First-principles data

Q: What does TM give for SrBaPCl [R3m, no. 160]?
A: The cell volume per atom is 31.9 A^3/atom.

Q: What does HSE06+D3 give for As2O3 [R3m] (-1% uniaxial strain along [1-100])?
A: The cell volume per atom is 18.4 A^3/atom.
Experimentally, unstrained As2O3 (P21/c) has a volume of 16.56 Å³/atom (diffraction).

Q: What does PET-OMAD-S+D3(BJ) (machine-learned potential) give for PtSnTiS6 [R3, no. 146] ((0001) in-plane biaxial strain of +2%) (remark: doubtful: it relaxed to a cell whose proportions differ from the given one's by over 8%)?
A: The cell volume per atom is 18.7 A^3/atom.

Q: What does DFT (PBEsol) give for Al5Cu2NiIr2 [Cm, no. 8] ((010) in-plane biaxial strain of +3%)?
A: The cell volume per atom is 14.7 A^3/atom.

Task: estimate the PET-OMat-S+D3(BJ) (machine-learned potential) result for C4H10N12O8 [C2/c] (at 6 GPa).
Answer: cell volume per atom 8.2 A^3/atom
When C4H10N12O8 (C2/c) at ambient pressure is measured, the volume is 10.27 Å³/atom (296 K, diffraction).

Q: What does PET-MAD-S 1.6 (machine-learned potential) give for ordered Ta0.5Nb0.5Pd3 [P-6m2, no. 187] ((11-20) in-plane biaxial strain of -2%)?
A: The cell volume per atom is 15.0 A^3/atom.

Task: estimate the r2SCAN meta-GGA result for AlMn4Hf3 [R-3m, no. 166].
Answer: cell volume per atom 15.9 A^3/atom

Q: What does SevenNet-0 (machine-learned potential) give for PdMn2Hf3 [P4/mmm, no. 123]?
A: The cell volume per atom is 16.6 A^3/atom.

Task: estimate the PET-OMAD-S (machine-learned potential) result for ordered Sc2S0.5Se2.5 [C2/m, no. 12] (+0.8% axial strain in the [100] direction).
Answer: cell volume per atom 22.8 A^3/atom

Q: What does optPBE-vdW give for PbSnBe2As4 [I-4, no. 82]?
A: The cell volume per atom is 23.7 A^3/atom.

Task: estimate the rVV10 result for C5H10CdN4O4S2 [P212121, no. 19].
Answer: cell volume per atom 11.0 A^3/atom

Q: What does HSE06+D3 give for TiSn2S2Se4 [P3m1, no. 156]?
A: The cell volume per atom is 24.2 A^3/atom.

Task: estimate the r2SCAN meta-GGA result for Zr2N2O [C2/m, no. 12] ((100) in-plane biaxial strain of +3%).
Answer: cell volume per atom 12.5 A^3/atom

Task: estimate the r2SCAN+SOC result for MoTi3C4 [I4/mmm, no. 139].
Answer: cell volume per atom 10.1 A^3/atom

Task: estimate the r2SCAN meta-GGA result for Fe2NbZrP2 [Pmn21, no. 31].
Answer: cell volume per atom 13.2 A^3/atom

Q: What does r2SCAN meta-GGA give for Sc2GeTe4 [I-4m2, no. 119]?
A: The cell volume per atom is 29.2 A^3/atom.